First-principles data

TaNb2WSi4 (space group R3m) by PET-OMAD-S (machine-learned potential) (remark: doubtful: it relaxed to a cell whose proportions differ from the given one's by over 8%) → atomic volume 16.3 Å³ per atom
cubic Co3O4, at 3 GPa by PET-OMat-S+D3(BJ) (machine-learned potential) → atomic volume 9.3 Å³ per atom; vs experiment: Co3O4 (Fd-3m) at ambient pressure: volume 9.37 Å³/atom (diffraction)
HfTe2 (space group P-3m1) by DFT (LDA) → atomic volume 27.6 Å³ per atom
SnGe4SiN8 (space group C2/m) by DFT-PBE → ΔH_f 0.02 eV atom⁻¹
cubic perovskite CaSnO3 (space group Pm-3m) by DFT-PBE → bulk modulus 148 GPa; vs experiment: CaSnO3 (Pnma): bulk modulus 163 GPa (high-pressure diffraction)
wurtzite AlN, at 9 GPa by PBE+D3(BJ) → m_e* 0.32 m_e
Na2IrO3 (space group C2/m), -4.5% (001) biaxial strain by DFT-PBE → length of lattice vector a 5.290 angstrom, cell parameter along the b axis 9.140 angstrom, lattice parameter c 5.782 angstrom, calculated density 7.147 g/cm^3, avg. NN distance r_NN 2.125 angstrom, minimum first-shell distance around Na 2.238 angstrom; vs experiment: Na2IrO3 (C2/m): a = 5.43, b = 9.4, c = 5.61 Å (single crystal, single-crystal XRD, on the paper's own axes)
BaCaZr2O6 (space group P4/mmm) by DFT (LDA) → calculated energy gap 3.16 eV